Calculated properties

With DFT-r2SCAN, we obtain for anti-Ruddlesden–Popper Ca4As2O (I4/mmm) a cell volume per atom of 22.6 Å³ per atom.
Calculations on Hf2N2S (#164) (under uniaxial strain of +1.5% in the [0001] direction) with DFT-r2SCAN yield a cell volume per atom of 14.2 Å³ per atom.
Calculations on ordered HgS0.25Se0.75 (#215) with MS0 yield a cell volume per atom of 28.4 Å³ per atom.
Calculations on ordered Ga0.75Al0.25P (#115) ((001) biaxial strain, ε = -0.75%) with DFT-PBEsol yield a cell volume per atom of 20.0 Å³ per atom.
Calculations on B1 PbTe (under uniaxial strain of +1.2% in the [111] direction) with DFT-HSE06 yield a cell volume per atom of 34.7 Å³ per atom. When unstrained PbTe (Fm-3m) is measured, the volume is 33.61 Å³/atom (298 K, diffraction).
Calculations on intermetallic Hf4In (#71) with DFT-PBEsol yield a cell volume per atom of 21.6 Å³ per atom.
Calculations on AgCu2Pt (P-6m2) with PET-OMAD-S (machine-learned potential) yield a cell volume per atom of 13.8 Å³ per atom.
With r2SCAN+D3(BJ), we obtain for CH2N4 (P1) (at 4 GPa) a cell volume per atom of 8.6 Å³ per atom.
Calculations on mercury telluride (HgTe) (#136) with DFT (LDA) yield a cell volume per atom of 35.5 Å³ per atom. In the lab, HgTe (F-43m) shows a volume of 33.70 Å³/atom (diffraction).
Calculations on barium sulfide (Ba2S3) (#36) with DFT-r2SCAN yield a cell volume per atom of 29.9 Å³ per atom.
Calculations on ruthenium titanium oxide (Ru4TiO8) (#12) with DFT-PBEsol yield a cell volume per atom of 11.4 Å³ per atom.
With DFT-PBEsol, we obtain for Ca4Mg4SeSTe6 (Pm) a cell volume per atom of 33.0 Å³ per atom.
Calculations on HfRuAl2 (F-43m) with vdW-DF-cx yield a cell volume per atom of 15.7 Å³ per atom.
With SOGGA, we obtain for BaRhAsO6 (#149) a cell volume per atom of 14.1 Å³ per atom.
Calculations on neodymium oxide (Nd2O3) (#12) with mBEEF yield a cell volume per atom of 15.1 Å³ per atom. As measured, Nd2O3 (P321) has a volume of 15.35 Å³/atom (diffraction).
With PET-MAD-S 1.6+D3(BJ) (machine-learned potential), we obtain for beryllium telluride (BeTe) (#166) a cell volume per atom of 23.3 Å³ per atom.
Calculations on LaCuNiP2 (I-4m2) with DFT-r2SCAN yield a cell volume per atom of 16.5 Å³ per atom.
Calculations on strontium yttrium scandium oxide (Sr4YSc7O16) (#6) (at p = 8 GPa) with PET-OMAD-S (machine-learned potential) yield a cell volume per atom of 11.9 Å³ per atom.
Calculations on NiAs-type SnCu ((10-10) biaxial strain, ε = +2.4%) with PET-OMAD-S (machine-learned potential) yield a cell volume per atom of 18.7 Å³ per atom. In the lab, unstrained SnCu (P63/mmc) shows a volume of 19.33 Å³/atom (diffraction).
Calculations on Cu3Sc3SiSe8 (P-4) (-1.2% biaxial strain in the (001) plane) with DFT-r2SCAN yield a cell volume per atom of 24.5 Å³ per atom.
Calculations on sodium silver thallium chloride (Na2AgTlCl6) (#146) with DFT-HSE06 yield a cell volume per atom of 25.8 Å³ per atom.
With MS-PBEl, we obtain for hexagonal ZnS (under uniaxial strain of -1.2% in the [11-20] direction) a cell volume per atom of 19.9 Å³ per atom. In the lab, unstrained ZnS (P63mc) shows a volume of 19.81 Å³/atom (diffraction).
Calculations on intermetallic VRh (#65) ((100) biaxial strain, ε = +4.5%) with HISS yield a cell volume per atom of 13.9 Å³ per atom. Experimentally, unstrained VRh (P4/mmm) has a volume of 13.58 Å³/atom (diffraction).
With rVV10, we obtain for 2H-WS2 a cell volume per atom of 18.6 Å³ per atom. Experimentally, WS2 (P63/mmc) has a volume of 17.68 Å³/atom (diffraction).
With DFT-PBEsol, we obtain for strontium iridium hydride (Sr2IrH5) (#107) a cell volume per atom of 13.5 Å³ per atom.
Calculations on PbBiVO5 (P-1) (-0.5% uniaxial strain along [001]) with DFT-r2SCAN yield a cell volume per atom of 16.2 Å³ per atom.
With r2SCAN+D4, we obtain for AgSiAs (#160) a cell volume per atom of 22.7 Å³ per atom.
With DFT-PBEsol, we obtain for RbAlSi (P63/mmc) a cell volume per atom of 29.7 Å³ per atom.
With HSE06+D3(BJ), we obtain for P2S3 (#62) a cell volume per atom of 19.0 Å³ per atom.
Calculations on intermetallic WPt2 (#71) with EAM (force field) yield a cell volume per atom of 16.1 Å³ per atom.
With DFT-r2SCAN, we obtain for intermetallic W3Ta (#40) a cell volume per atom of 16.6 Å³ per atom.
Calculations on intermetallic TaMn4Ru (#216) ((111) biaxial strain, ε = +1%) with HISS (remark: doubtful: the cell isn't fully relaxed) yield a cell volume per atom of 12.1 Å³ per atom.